Computed values

Hf<sub>3</sub>NbN<sub>4</sub> (space group C2/m, #12) | r²SCAN | calculated E<sub>gap</sub>: 0.00 eV
WMoTe<sub>4</sub> (space group Cm, #8), sheet, 3 monolayers | PBE0@PBE | calculated E<sub>gap</sub>: 1.87 eV
Li2Zn3Te4 (space group P-43m) | PBE+D3 | calculated E<sub>gap</sub>: 1.51 eV
SnS (space group Pnma), (110) surface, 9.4 Å film | HSE06@PBE | calculated E<sub>gap</sub>: 1.12 eV; vs experiment: bulk SnS (Pnma): band gap 1.09 eV (300 K, indirect)
Zr<sub>3</sub>TiO<sub>8</sub> (space group I-42m, #121) | r²SCAN | calculated E<sub>gap</sub>: 3.88 eV
rock-salt RbH (space group Fm-3m), (110) surface, 6.3 Å film | HSE06@PBE | calculated E<sub>gap</sub>: 2.88 eV; vs experiment: bulk RbH (Fm-3m): optical gap 4.91 eV (at an unstated temperature, by optical transmission)
HgMg<sub>2</sub>SeTe<sub>2</sub>(100) surface (space group Imm2, #44), 4.5 Å thick | HSE06@PBE | calculated E<sub>gap</sub>: 2.61 eV
Li<sub>2</sub>TaNbO<sub>6</sub>(11-20) surface (space group R-3, #148), 7.7 Å thick | r²SCAN+D3(BJ)-ATM (remark: doubtful: the cells may differ in a second way, such as a distortion that only some of them made, so their differences needn't come from the stated change) | calculated E<sub>gap</sub>: 3.21 eV
MgZnO<sub>2</sub> (space group I4<sub>1</sub>/amd, #141) | PBE0@PBE | calculated E<sub>gap</sub>: 4.50 eV; vs experiment: MgZnO2 (alloy, P63mc): band gap 4.5 eV (film)
pyrite-type silicon diphosphide(001) surface, 11.4 Å thick | GGA-PBEsol | calculated E<sub>gap</sub>: 0.00 eV; vs experiment: bulk SiP2 (phase not stated): band gap 2.0 eV
spinel ZnGa2O4 (space group Fd-3m) | PBE0@PBE | calculated E<sub>gap</sub>: 4.71 eV
barium zirconate(100) surface (space group I4/mcm, #140), 11.9 Å thick | PBE0@PBE | calculated E<sub>gap</sub>: 6.06 eV; vs experiment: bulk BaZrO3 (perovskite, Pm-3m): band gap 5.0 eV (powder, optical spectroscopy)